hexagonal ordered In0.5Ga0.5Se (#186) by PBE+D3(BJ) (remark: without LO-TO splitting) -> top zone-centre optical mode 270 cm⁻¹
HfTi3N4 (Pm-3m), on the lattice of Ti3CrN4 by DFT (PBEsol) -> calculated energy gap 0.00 eV
tetragonal LaOCl (P4/nmm) by LAK -> cell volume per atom 20.2 A^3/atom [lab value: volume = 19.47 Å³/atom (293 K, diffraction)]
tetragonal O6SnSr2Zr (#123) by DFT (PBEsol) -> cell volume per atom 13.8 A^3/atom
orthorhombic GeNbSiZr (#25) by PET-MAD-S 1.6 (machine-learned potential) -> ΔHf -0.44 eV per atom
monoclinic Li2TeO3 (lithium tellurite) (#9), +0.5% isotropic strain within the (100) plane by DFT-LDA -> length of lattice vector a 5.410 Å, lattice constant b 9.297 Å, unit-cell parameter c 6.150 Å, D_calc 4.445 g/cm^3, mean nearest-neighbor separation 1.912 Å, min. O–1NN distance 1.887 Å
trigonal Ni2RuSi6 (#164) by DFT (PBEsol) -> ΔHf -0.43 eV per atom
tetragonal O3RuSb (#99) by DFT (PBEsol) -> cell volume per atom 12.4 A^3/atom